Sr2N2I (P-1), Na substituting for Sr, 1 in 12 by HSEsol => DOS near EF (about ±0.4 eV) 0.267 states/eV per atom
hexagonal Fe6Ge6Mn (P6/mmm) by LDA => DOS near EF (about ±0.4 eV) 1.163 states/eV per atom, degree of spin polarisation around EF -31.59 %, maximum local spin moment 1.362 Bohr magnetons
triclinic Ag5Sn2 (P-1), Zn_Ag (next to 8 Ag and 4 Sn), 1 in 20 by WC => DOS near EF (about ±0.4 eV) 0.303 states/eV per atom
tetragonal Sn3Yb5 (I4/mcm), V_Sn^0 (10-fold site), 32-atom cell by PBEsol (remark: doubtful: it relaxed to a cell whose proportions differ from the given one's by over 8%) => DOS near EF (about ±0.4 eV) 8.489 states/eV per atom
rhombohedral C2Nb2Ta (R-3m), Sc_Nb, 1 in 14 by r2SCAN => DOS near EF (about ±0.4 eV) 0.335 states/eV per atom
tetragonal MgPd6W (P4/mmm), Pd_W^0, 32-atom cell by r²SCAN-L => DOS near EF (about ±0.4 eV) 0.645 states/eV per atom
tetragonal Au4CuSi3Sr2 (P-4m2), Ag_Au (site 2 of 3), 1 in 12 by OFR2 => DOS near EF (about ±0.4 eV) 0.352 states/eV per atom
2H-niobium disulfide, Y_Nb, 1 in 8 by mBEEF (remark: doubtful: the cells may differ in a second way, such as a distortion that only some of them made, so their differences needn't come from the stated change) => DOS near EF (about ±0.4 eV) 0.491 states/eV per atom
Au (Im-3m), Ge substituting for Au, 1 in 32 by PBEsol => DOS near EF (about ±0.4 eV) 0.285 states/eV per atom
rhombohedral MgSe2 (R-3m) by PBEsol => DOS near EF (about ±0.4 eV) 0.158 states/eV per atom
hexagonal Al3Ca2Pt (P63/mmc) by r²SCAN+SOC => DOS near EF (about ±0.4 eV) 0.325 states/eV per atom
monoclinic HfN8Ti7 (C2/m), Zr_Ti (site 4 of 4), 1 in 21 by r²SCAN+SOC => DOS near EF (about ±0.4 eV) 0.410 states/eV per atom
cubic LaPd7 (Fm-3m), V_La^0, 32-atom cell by HSE06 (remark: doubtful) => DOS near EF (about ±0.4 eV) 0.756 states/eV per atom
Ti3Ta2Al2C3 (R3m), neutral C vacancy (site 3 of 3), 40-atom cell by HSE06 => DOS near EF (about ±0.4 eV) 0.324 states/eV per atom
Mg3Y3CuSi2 (P-62m), neutral Cu-on-Y antisite, 27-atom cell by HSE06 => DOS near EF (about ±0.4 eV) 0.249 states/eV per atom
cubic CoInIrSc (F-43m), Hf_Sc, 1 in 8 by PBEsol (remark: doubtful: the k-mesh, or the interpolation on it, may be too coarse) => DOS near EF (about ±0.4 eV) 0.493 states/eV per atom
monoclinic C2Ti2V (C2/m) by HSE06 => DOS near EF (about ±0.4 eV) 0.402 states/eV per atom
La5Si3O (Fmmm) by r²SCAN+SOC => DOS near EF (about ±0.4 eV) 0.783 states/eV per atom
monoclinic Ir5SrZn7 (C2), V_Ir^0 (next to 4 Ir and 6 Zn), 26-atom cell by r²SCAN+SOC => DOS near EF (about ±0.4 eV) 0.499 states/eV per atom
orthorhombic GaRhY (Pnma), Zn_Ga, 1 in 8 by vdW-DF => DOS near EF (about ±0.4 eV) 0.596 states/eV per atom
trigonal HfN6NbTi4 (P3m1) by r²SCAN+SOC => DOS near EF (about ±0.4 eV) 0.408 states/eV per atom
monoclinic RhSc3Zn8 (Cm) by LDA => DOS near EF (about ±0.4 eV) 0.540 states/eV per atom
rhombohedral MgO4V2 (R3m) by r2SCAN => DOS near EF (about ±0.4 eV) 0.384 states/eV per atom, degree of spin polarisation around EF 99.97 %, maximum local spin moment 1.888 Bohr magnetons; vs measured: MgO4V2 (tetragonally distorted spinel, I-4m2): ordered moment = 0.47 μB (for V, neutron diffraction)
tetragonal copper aluminate (CuAl2O4) (I41/amd) by r2SCAN => DOS near EF (about ±0.4 eV) 0.386 states/eV per atom, degree of spin polarisation around EF -97.53 %, maximum local spin moment 0.673 Bohr magnetons